compound, space group, case, method, remark, calculated energy gap [eV], measured
perchlorate of potash, No. 62, -, PBE0, -, 8.69, band gap 6.0 eV (approximate value)
marcasite chromium diantimonide, -, -, HSE06+D3, D3 may have made this false, 0.00, "band gap 0.14 eV (orthorhombic marcasite, electrical resistivity)"
crednerite CuMnO2, -, -, B3LYP, -, 2.54, -
B1 lanthanum monoantimonide, -, -, revPBE, -, 0.00, "band gap 0 eV (NaCl type, a metal, no gap)"
orthorhombic tin(II) selenide, No. 62, -, r2SCAN0, -, 2.06, "band gap 0.99 eV (orthorhombic (GeS-type, Pnma), single crystal, 20 K, x-polarised optical absorption)"
rubidium chlorate, No. 160, -, HSE06+D3, -, 7.01, -
In2S5Zn2, No. 160, after r2SCAN+rVV10 structural relaxation, HSE06 hybrid DFT, -, 0.86, "band gap 2.65 eV (IIIa, 77 K, direct, E perpendicular to c, reflection)"
CeOs4P12, No. 204, -, rVV10, -, 0.18, "optical gap 0.3 eV (filled skutterudite, optical)"
alpha-tetraphosphorus trisulfide, No. 62, -, vdW-DF3-opt2, -, 2.25, -
tetragonal BiOI, P4/nmm, on the r2SCAN+rVV10 structure, an optimally tuned hybrid with spin-orbit coupling, -, 2.32, "band gap 1.89 eV (298 K, indirect, optical absorption)"
c-Zr3N4, I-43d, -, MS2, -, 0.95, "band gap 1.6 eV (cubic Th3P4 type, direct; spectroscopy combined with theory, soft X-ray spectroscopy)"
magnesium dibromide, No. 164, -, r2SCAN0, -, 6.90, band gap 8.2 eV